Calculated properties

LDA run on LaPt2Au (P4/mmm) finished: formation energy = -0.72 eV per atom
rVV10 run on Li2PbGeTe3Se (Cm) finished: computed band gap = 0.82 eV
r2SCAN+rVV10 run on D0a NbNi3 finished: volume = 11.9 Å³ per atom [expt.: volume = 12.44 Å³/atom (diffraction)]
LDA run on Ti2Co (I4/mcm) (remark: doubtful: it includes the strain energy of another functional's geometry) finished: formation energy = -0.30 eV per atom
HSE06 run on ZnInGaSe4 (I-4) (remark: doubtful: it includes the strain energy of another functional's geometry) finished: energy of mixing from ZnIn2Se4 and ZnGa2Se4 in the I-42m structure = -1.388 meV/atom
LDA run on La2AsSe (P4/mmm) finished: volume = 27.5 Å³ per atom
r2SCAN run on VPd3Au2 (Cmmm) (remark: not the ground state) finished: computed band gap = 0.00 eV
HSE06 run on LaCoO3 (Imma), on the lattice of LaAlO3 (remark: doubtful) finished: computed band gap = 2.59 eV [expt.: unstrained LaCoO3 (perovskite, R-3c): band gap = 0.5 eV (low-spin state, t2g to eg gap)]
PET-MAD-S 1.6 (machine-learned potential) run on SrThF6 (Fm-3m) finished: volume = 25.0 Å³ per atom
r2SCAN run on Ba4Sc4AsP3 (I4mm) finished: computed band gap = 0.00 eV
PBEsol run on Sr6N2BiSb (Fm-3m) finished: formation energy = -0.98 eV per atom
PET-OMAD-S (machine-learned potential) run on calcium trisulfide (CaS3) (Aea2), biaxially strained by -2.25% in the (001) plane, cell otherwise fixed finished: energy relative to the unstrained cell = 6.789 meV/atom, mean in-plane stress, positive in tension = -2.407 GPa
PBEsol run on Mg3Pt2Au (P4/mmm) finished: bulk modulus = 119 GPa
r2SCAN run on Si4C3Ge (P-43m), pressure: 3 GPa finished: density of states within about 0.2 eV of the Fermi level = 0.118 states/eV per atom
r2SCAN+D3(BJ) run on Ti2Pt2S3Se5 (Pm) (remark: without LO-TO splitting) finished: highest zone-center phonon frequency = 342 cm⁻¹
PBEsol run on Mg2Si2PSbAs2 (C2), ε_biax = -3% in the (001) plane (remark: doubtful) finished: static dielectric constant = 13.5